{"compound": "Cd2SiO4", "space_group": "Fddd", "measured": "bulk modulus = 119.5 GPa (thenardite structure, high-pressure structure refinement)", "method": "revPBE", "bulk modulus B [GPa]": 97}
{"compound": "zinc monoselenide", "system": "structure relaxed at the r²SCAN level", "measured": "refractive index = 2.44 (at 2300 nm)", "method": "r²SCAN with independent particles and HSE06's gap, at 589 nm", "optical index n": 2.63, "optical birefringence": 0.000}
{"compound": "caesium manganese bromide", "space_group": "P63/mmc", "measured": "C33 = 39.3 GPa (single crystal, 298 K, ultrasonic phase comparison), C44 = 2.9 GPa (single crystal, 298 K, ultrasonic phase comparison)", "method": "revTPSS", "single-crystal elastic constant C33 [GPa]": 35.2, "single-crystal elastic constant C44 [GPa]": 2.5, "single-crystal elastic constant C66 [GPa]": 7.2}
{"compound": "cubic spinel cadmium indium oxide", "method": "revPBE", "computed Eg^dir [eV]": 0.99}
{"compound": "KBaB5O9", "space_group": "P21/c", "method": "PBE0", "computed Eg^dir [eV]": 7.48}
{"compound": "Zr-Au compound ZrAu2", "space_group": "I4/mmm", "method": "B3LYP", "mean atomic volume [A^3/atom]": 20}
{"compound": "AlVTe2O8", "space_group": "P21/c", "method": "HSE06, corrected for spin-orbit coupling", "ΔEf [eV atom⁻¹]": -1.8}
{"compound": "strontium dioxide", "space_group": "I4/mmm", "measured": "a = 3.568, c = 6.616 Å (tetragonal)", "method": "AM05", "lattice parameter a [Å]": 3.528, "unit-cell edge length c [Å]": 6.679}
{"compound": "AlB2-type chromium diboride", "measured": "volume = 7.82 Å³/atom (diffraction)", "method": "optB88-vdW", "mean atomic volume [A^3/atom]": 8}
{"compound": "D03 triiron aluminide", "method": "BLYP", "mean atomic volume [A^3/atom]": 12}
{"compound": "rock-salt lithium bromide", "measured": "bulk modulus = 24.27 GPa (NaCl structure, Murnaghan fit to 45 kbar, piston displacement compression)", "method": "AM05", "bulk modulus B [GPa]": 25}
{"compound": "Cs2CuNbSe4 (cesium copper niobium selenide)", "space_group": "Fddd", "system": "structure relaxed with r2SCAN+rVV10", "method": "HSE06 with spin-orbit coupling", "computed Eg^dir [eV]": 2.89}
{"compound": "LaCuOS", "space_group": "P4/nmm", "system": "on the r2SCAN structure", "measured": "band gap = 3.1 eV (ZrCuSiAs type)", "method": "DD-r²SCANH with spin-orbit coupling", "computed Eg^dir [eV]": 3.08}
{"compound": "Cd4P2I3", "space_group": "Pbca", "method": "BEEF-vdW", "ΔEf [eV atom⁻¹]": -0.4}
{"compound": "Nb3Br8", "space_group": "R-3m", "measured": "highest zone-centre phonon = 310 cm⁻¹ (300 K, polarized Raman scattering)", "method": "PET-OMat, harmonic, on a structure that the potential relaxed and DFT didn't", "remark": "without LO-TO splitting", "highest Γ-point phonon frequency [cm^-1]": 291}
{"compound": "NdPO4", "space_group": "P21/c", "method": "PBEsol", "single-crystal elastic constant C33 [GPa]": 195, "single-crystal elastic constant C44 [GPa]": 55.7, "single-crystal elastic constant C66 [GPa]": 52.8}
{"compound": "Rb(H2SeO3)(HSeO3)", "space_group": "P212121", "method": "optB86b-vdW", "ΔEf [eV atom⁻¹]": -1.1}
{"compound": "B2 PdAl", "space_group": "Pm-3m", "method": "PBE", "mean atomic volume [A^3/atom]": 15}
{"compound": "lead tetraborate", "space_group": "Pmn21", "method": "HSE06", "computed Eg [eV]": 5.6}
{"compound": "Ba2BiInSe5 (barium bismuth indium selenide)", "space_group": "Cmc21", "measured": "volume = 30.29 Å³/atom (293 K, diffraction)", "method": "vdW-DF2", "mean atomic volume [A^3/atom]": 34}
{"compound": "CaC2-type barium dioxide", "method": "HSE06+D3", "electronic contribution to the dielectric constant": 3.27}
{"compound": "Nb2AlC MAX phase", "space_group": "P63/mmc", "method": "LDA", "single-crystal elastic constant C33 [GPa]": 315, "single-crystal elastic constant C44 [GPa]": 152, "single-crystal elastic constant C66 [GPa]": 120}
{"compound": "gallium monoarsenide", "measured": "volume = 22.59 Å³/atom (diffraction)", "method": "r²SCAN0", "mean atomic volume [A^3/atom]": 22}
{"compound": "SrBi2O6 (strontium bismuth oxide)", "space_group": "P-31m", "measured": "volume = 15.77 Å³/atom (diffraction)", "method": "PBE+D3", "mean atomic volume [A^3/atom]": 16}
{"compound": "K3SmAs2S8", "space_group": "C2/c", "system": "structure relaxed with r2SCAN+rVV10", "measured": "band gap = 2.2 eV (UV/vis/NIR spectroscopy)", "method": "B3LYP", "remark": "4f levels left out", "computed Eg^dir [eV]": 3.22}
{"compound": "gold monoselenide", "space_group": "C2/m", "measured": "formation enthalpy = -3.9 kJ/mol, or -0.02 eV/atom (β, 298 K)", "method": "vdW-DF2", "ΔEf [eV atom⁻¹]": -0.2}
{"compound": "alpha-Bi2O3", "space_group": "P21/c", "measured": "a = 5.849, b = 8.166, c = 7.51 Å (monoclinic alpha, P21/c setting, on the paper's own axes)", "method": "r²SCAN+rVV10", "lattice parameter a [Å]": 5.860, "unit-cell parameter b [Å]": 8.077, "unit-cell edge length c [Å]": 7.452, "interaxial angle β [°]": 112.79}
{"compound": "lutetium monosilicide", "space_group": "Cmcm", "method": "HSE06", "ΔEf [eV atom⁻¹]": -0.8}
{"compound": "iridium triantimonide", "space_group": "Im-3", "method": "PBE0", "computed Eg [eV]": 1.3}
{"compound": "Na2WO4", "space_group": "Fd-3m", "measured": "formation enthalpy = -1547 kJ/mol (cubic, 298 K)", "method": "BEEF-vdW", "ΔEf [eV atom⁻¹]": -2.2}
{"compound": "GdNi", "space_group": "Cmcm", "measured": "saturation moment per atom = 3.7 μB (bulk magnetization)", "method": "HSE06", "magnetic moment [μB per atom]": 3.7}
{"compound": "chalcopyrite AgGaS2", "space_group": "I-42d", "measured": "highest zone-centre phonon = 368.3 cm⁻¹ (E(TO) mode)", "method": "PBE0", "remark": "without LO-TO splitting", "highest Γ-point phonon frequency [cm^-1]": 364}